Calculated properties

Q: What does r²SCAN give for the (100) surface plane of Mn3Ga2Al2 in C2/m, monoclinic (8.1 Å film)?
A: The magnetic moment is 1.33 μB/atom.

Q: What does HSE give for the (100) surface plane of IrRh2Co4 in C2/m, monoclinic (12.7 Å film)?
A: The magnetic moment is 1.51 μB/atom.

Task: estimate the GGA-PBEsol result for PdCrO4 in I41md, tetragonal.
Answer: magnetic moment 0.32 μB/atom

Task: estimate the GGA-PBEsol result for CuMoO4 in Cmcm.
Answer: magnetic moment 0.17 μB/atom

Task: estimate the r²SCAN result for CsRb2CrF6 in Fm-3m, cubic.
Answer: magnetic moment 0.30 μB/atom

Task: estimate the HSE12s result for the (100) surface plane of Co2Pt2Ni3 in C2/m, monoclinic (12.0 Å film) (remark: doubtful: the run may have ended in a false, metastable or unconverged electronic or spin state).
Answer: magnetic moment 1.16 μB/atom

Task: estimate the GGA-PBEsol result for the (010) surface of CoNiCu4 in Cm (3.7 Å film).
Answer: magnetic moment 0.38 μB/atom

Task: estimate the GAM result for the (100) surface plane of TlCuBiCl6 in C2, monoclinic (13.8 Å film).
Answer: magnetic moment 0.11 μB/atom

Task: estimate the r²SCAN result for the (001) surface plane of HfCrP in Pnma, orthorhombic (11.2 Å film) (remark: doubtful).
Answer: magnetic moment 0.18 μB/atom

Q: What does HISS give for a (110)-oriented film of Pd8Te (about 12 Å thick, with Ni for the outermost Pd)?
A: The magnetic moment is 0.34 μB/atom.

Q: What does r2SCAN+rVV10 give for Fe5Sb2As2 in Imm2, orthorhombic?
A: The magnetic moment is 1.36 μB/atom.

Task: estimate the r2SCAN-L result for Mo2VSnS8 in Imm2, orthorhombic.
Answer: magnetic moment 0.10 μB/atom

Task: estimate the HSE result for a (001)-oriented film of Ni4Al (about 7 Å thick, with Ga for the outermost Al) (remark: doubtful: the cells may be in different spin or electronic states, so their differences needn't come from the stated change).
Answer: magnetic moment 0.60 μB/atom

Task: estimate the r²SCAN result for the (11-20) surface of CoPtNi3 in R3m (7.7 Å film).
Answer: magnetic moment 0.90 μB/atom

Q: What does BEEF-vdW give for the (100) surface plane of MgMnSi in P4/nmm, tetragonal (9.5 Å film)?
A: The magnetic moment is 0.67 μB/atom.

Q: What does HISS give for the (100) surface of Mn3Ga2Al in Cmmm (7.6 Å film)?
A: The magnetic moment is 1.96 μB/atom.

When MnFeAl2 (alloy, Pm-3m) is measured, the saturation moment per atom is 0.44 μB (2 K, SQUID).
Task: estimate the r²SCAN result for MnFeAl2 in I-4m2, tetragonal.
Answer: magnetic moment 1.29 μB/atom

Task: estimate the optB88-vdW result for FeNiGe in P63/mmc, hexagonal (remark: not the ground state).
Answer: magnetic moment 0.78 μB/atom

Q: What does rev-vdW-DF2+U+SOC give for the (010) surface plane of Ta2VO6 in C2/m, monoclinic (3.7 Å film)?
A: The magnetic moment is 0.33 μB/atom.

Task: estimate the HSE result for the (001) surface of V4AgS8 in I-4m2 (9.6 Å film).
Answer: magnetic moment 0.46 μB/atom

Q: What does GGA-PBEsol give for Rb2CuCl2Br2 in Cmce, orthorhombic?
A: The magnetic moment is 0.14 μB/atom.

Q: What does GGA-PBEsol give for the (11-20) surface plane of MoCoNi in P3m1, trigonal (3.9 Å film)?
A: The magnetic moment is 0.45 μB/atom.

Task: estimate the optB86b-vdW result for Sr2Mn4SiGe3 in Amm2, orthorhombic (remark: doubtful: the result may owe much to the strain of another method's geometry).
Answer: magnetic moment 1.26 μB/atom

Q: What does r²SCAN give for ThNpO2Se2 in Imma, orthorhombic?
A: The magnetic moment is 0.50 μB/atom.